r²SCAN run on Bi2CaRh (No. 63) finished: width of the photon-energy interval showing hyperbolic behaviour = 0.00 eV, chroma in the L*a*b* color space = 8, lightness in CIE L*a*b* colour space = 75, red–green coordinate a* = 1, b* = 7, smallest eigenvalue of the plasma frequency tensor = 2.33 eV
r²SCAN run on O8Pb3Si (No. 71) finished: magnetization M = 0.00 Bohr magnetons per atom
r²SCAN run on NiSi2Y2Zn (No. 187) finished: magnetization M = 0.00 Bohr magnetons per atom
anisotropic Eliashberg theory in r2SCAN run on As3Sn4 (No. 166) finished: Tc (anisotropic Eliashberg, r2SCAN) = 0.7 K; vs expt.: superconducting temperature = 1.14 K (in a structure assigned to a non-centrosymmetric group, by heat capacity, on a single crystal)
r²SCAN run on La3O12Sb5 (No. 217) finished: atomic volume = 17.5 A^3/atom
r²SCAN run on N2Ti3 (No. 167) finished: shear elastic modulus = 143 GPa, E-modulus = 359 GPa
r2SCAN+rVV10 run on Cu2O7Pr4 (No. 12) (remark: 4f moments left out) finished: magnetization M = 0.00 Bohr magnetons per atom
r²SCAN run on Ge2MgS14Sm6 (No. 143) (remark: 4f levels left out) finished: calculated bandgap = 2.36 eV
r2SCAN+U run on ilinskite (Cl3Cu5NaO8Se2) finished: D_calc = 4.05 g/cm3, formation energy with respect to competing phases = 10 meV atom⁻¹
Boltzmann equation in r2SCAN+rVV10 run on Si2TeSe2 (Cc) finished: proportion of κL due to wave-like phonon tunnelling at 300 K (Boltzmann equation, r2SCAN) = 12.75 %, max-to-min anisotropy ratio of the phonon thermal conductivity at 300 K from r²SCAN BTE calculations = 1.23, κ_lat along the lowest-conductivity axis (T = 300 K, BTE, r²SCAN) = 0.60 W/m-K, mean relative phonon linewidth at 300 K (BTE, r2SCAN) = 2.76 %, average κL at 300 K (BTE, r2SCAN) = 0.69 W/m-K
r²SCAN run on O3SZn4 (102) surface (No. 121) finished: surface energy γ = 0.79 J m⁻²
r2SCAN+rVV10 run on Se8Ti5 (No. 12) finished: formation energy = -1.37 eV per atom